rhombohedral CdIn₄As₄Se (R3m); HSE06 with spin-orbit coupling where it matters, averaged at 300 K, over all directions; HSE06 mean hole effective mass m_h* 0.30 m_0
orthorhombic BaMg₇Cd₂₄Te₃₂ (Fmm2); HSEsol; mean atomic volume 34.3 Å^3/atom
(114) tetragonal MgBeSn₂As₄ surface (I4̄2m); r2SCAN+rVV10 (remark: may be polar); surface energy 0.93 J/m^2
trigonal Sr₉Sn₃O₂ (P3̄m1); DFT-r2SCAN; density ρ 4.57 g/cc; formation energy with respect to competing phases 49 meV/atom; cohesive energy (E_coh) 3.58 eV/atom
tetragonal ZrGa₃ (I4/mmm); DFT-r2SCAN; bulk modulus 108 GPa
ThTaN3 (Pnma); r2SCAN+rVV10; bulk modulus 262 GPa
(112) tetragonal TiTaAl₆ surface (P4/mmm); DFT-r2SCAN; surface energy 1.74 J/m^2
(100) monoclinic W₃Al₂GeSi₃ surface (C2); DFT-r2SCAN; work function φ 4.44 eV
Y2PS (R-3m), (10-14) surface; RPBE (remark: on (10−14), next to Y); dissociative adsorption barrier of gas-phase H₂ (RPBE) 1.612 eV; RPBE energy of the H₂ dissociation transition state relative to the gas-phase molecule and clean surface 1.61 eV; DFT-RPBE energy of side-by-side H₂ dissociation products 1.17 eV
Ca2Al2O5 (Ima2), (211) surface, on: cation; DFT-r2SCAN (remark: with the H2O split); H₂O adsorption energy (ΔE_ads) at a cationic metal or metalloid center -3.76 eV
(101̄7) rhombohedral HfTiN₂ surface (R3̄m); r2SCAN+rVV10; work function φ 2.92 eV
L12 Pd3Sn (Pm-3m); DFT-PBEsol; mean atomic volume 15.7 Å^3/atom [measured: volume 15.71 Å³/atom (diffraction)]
LaTaN3 (P21/c); DD-r2SCANH with spin-orbit coupling; calculated band-gap energy 1.34 eV
hexagonal Ti₂SiN (P6₃/mmc); DFT-PBEsol; density ρ 4.76 g/cc; formation energy with respect to competing phases 16 meV/atom; electronic DOS g(E_F) 0.34 per eV per atom
Cu2CdSiS4 (Pmn21); DFT-HSE06; magnetic moment 0.00 Bohr magnetons per atom
mullite-type Bi₂Ga₄O₉; DFT-r2SCAN; density ρ 7.14 g/cc; formation energy with respect to competing phases -21 meV/atom; cohesive energy (E_coh) 4.61 eV/atom
(102̄) double perovskite strontium zinc tungstate surface (P2₁/c); DFT-r2SCAN; surface energy 1.11 J/m^2
(011̄2) rhombohedral Ti₅Sn₂N₃ surface (R3̄m); r2SCAN+rVV10; work function φ 3.49 eV
monoclinic ZrNbO₄F (Cc); DD-r2SCANH with spin-orbit coupling; difference between the lowest direct and fundamental band gaps (E_dir − E_g) in DD-r2SCANH 0.20 eV
tetragonal Nb₅C₄N (I4/m); DFT-r2SCAN; density ρ 7.83 g/cc; formation energy with respect to competing phases 30 meV/atom; cohesive energy (E_coh) 7.49 eV/atom; electronic DOS g(E_F) 0.37 per eV per atom
(201̄) monoclinic Ni₂Co₃O₈ surface (C2/m); DFT-r2SCAN; work function φ 5.14 eV
rhombohedral Rh₃Te₈ (R3̄); DFT-r2SCAN; shear modulus μ 47 GPa; Young's modulus (Y) 113 GPa
LiNbO3-type zinc metatitanate, vanadium substitutional on Ti; the study of a defect (r2SCAN, against HSE06's band edges); defect formation enthalpy at mid-gap E_F under the growth conditions most favourable to the defect -0.06 eV
(103) tetragonal In₄GeAs₂S surface (I4̄); r2SCAN+rVV10; surface energy 0.74 J/m^2